First-principles data

compound, space group, system, theory, remark, result, measured
Pb3SnSe3Te, Amm2, -2% biaxial strain in the (001) plane, DFT (r2SCAN), -, strain-induced change in total energy 7.681 meV atom⁻¹; average in-plane stress (tensile positive) -2.046 GPa, -
trigonal Hf3Ta2WN6, #156, -3% axial strain in the [11-20] direction, DFT (PBEsol), -, optical reflectivity at a wavelength of 589 nm 39.56 %; n(589 nm) 3.106; imaginary part of the refractive index at 589 nm 1.922; n(193 nm) 2.652; imaginary part of the refractive index at 193 nm 1.740, -
rhombohedral ordered Sn0.25Ge0.75S, #166, -, DFT (PBEsol), -, volume per atom 20.1 Å³ per atom, -
AgHg2InSe4, P1, -, DFT (PBEsol), -, formation energy -0.28 eV per atom, -
orthorhombic Sr3LaRuZnO8, #38, "(100) in-plane biaxial strain of +1.6%, no out-of-plane cell relaxation", DFT (r2SCAN), -, max. atomic spin moment ms 2.024 μB; strain-induced change in total energy 5.790 meV atom⁻¹; average in-plane stress (tensile positive) 4.313 GPa, -
rhombohedral ordered PbS0.25Te0.75, #166, "R3m configuration, 25% heteroatomic pairs", PET-OMat-S (machine-learned potential), -, volume per atom 33.2 Å³ per atom, -
tetragonal La2SiO2, #139, -, r2SCAN+SOC, -, volume per atom 22.3 Å³ per atom, -
trigonal CrTiSiC3, #156, -, PBEsol+SOC, -, magnetic moment per atom 0.30 μB per atom, -
orthorhombic Ir3Pd, #59, fixed Co3Pd cell, DFT (PBEsol), -, Debye temperature ΘD from the average sound velocity 483.5 K, -
rhombohedral Mg4Li3Ge, #166, -, DFT (r2SCAN), -, density 2.104 g cm⁻³; ⟨dNN⟩ 2.879 angstrom; cell length a 4.691 angstrom; c-axis lattice parameter 23.69 angstrom; average Li-site bond length (first coordination sphere) 3.048 angstrom, -
NbMnFe, Imma, +2% uniaxial strain along [100], DFT (r2SCAN), -, distance from Mn to its farthest first-shell neighbor 2.382 angstrom; average Poisson strain -0.614 %, -
tetragonal Na2MgBr2Cl2, #139, -, DFT (PBEsol), -, volume per atom 25.7 Å³ per atom, -
trigonal In6P4AsSb, #156, -, PET-MAD-S 1.6 (machine-learned potential), -, softest optical mode frequency at q = 0 (negative if unstable) 28.11 cm^-1, -
LaPdPb, P-6m2, -, PET-OMAD-S (machine-learned potential), without LO-TO splitting, highest optical phonon frequency at Γ 141 cm^-1, -
Co8NiPt, P3m1, -, EAM (force field), -, volume per atom 11.5 Å³ per atom, -
monoclinic CoPt3, #12, FM configuration, DFT (PBEsol), -, computed Eg 0.00 eV, -
hexagonal SrV2Al9, #191, -, DFT (r2SCAN), -, DOS near EF (about ±0.4 eV) 0.447 states/eV per atom, -
rhombohedral MgHg3S2Se2, #166, -, rVV10, -, computed Eg 0.00 eV, -
Ti6NbWFe4, I4/mmm, -, DFT (r2SCAN), -, DOS near EF (about ±0.4 eV) 0.600 states/eV per atom, -
body-centered cubic argon, -, -, HSEsol, -, computed minimum direct band gap 10.14 eV, Ar (Fm-3m): band gap = 14.16 eV (limit of the j=3/2 exciton series)
monoclinic PS2, #12, -, DFT (LDA), doubtful: it relaxed to a cell whose proportions differ from the given one's by over 8%, volume per atom 19.9 Å³ per atom, -
monoclinic Tl2AlF6, #12, -, SevenNet-0 (machine-learned potential), doubtful: it relaxed to a cell whose proportions differ from the given one's by over 8%, softest optical mode frequency at q = 0 (negative if unstable) 37.39 cm^-1, -
Al7P2As3Sb2, R3m, -, AM05, -, computed minimum direct band gap 0.615 eV, -
cubic TiIrCoCu, #216, -, DFT (PBEsol), without LO-TO splitting, highest optical phonon frequency at Γ 242 cm^-1, -